crystal  space group  case  experiment  functional  remark  calculated electronic band gap [eV]
MgInAlSe4  I-4, #82  -  -  GGA-PBEsol  -  1.83
In2GeS  Pmn2_1, #31  -  -  HSE  -  0.00
Ag2TiCl6  R-3, #148  -  -  HSE06+D3(BJ)  -  2.81
rhombohedral S  R-3  -1.5% biaxial strain in the (11-20) plane  unstrained S (Fddd): band gap 2.6 eV (300 K)  HSE06+D3  -  3.35
TiNb3S4Se4  P3m1  -  -  HISS  -  0.00
h-ZrRuP  -  -  band gap 0 eV (a metal, no gap)  GGA-PBEsol  -  0.00
CuSiS2Se  C2/m, #12  -  -  HSE12s  -  0.00
ordered LiBa0.5Sr0.25Ca0.25Bi  C2/m, #12  -  -  r²SCAN+SOC  -  0.18
Li3AsSSe3  Cm, #8  Cm ordering, 50% unlike pairs  -  HSE12  -  2.89
ordered CsBa0.5Sr0.5TeF  P4mm, #99  at 3 gigapascals  -  DFT-LDA  -  1.12
K2PdTe2  Cmc2_1, #36  -  -  HSE  -  1.59
murchisite (Cr5S6)  P-31c  -  -  HSE  not the ground state  0.00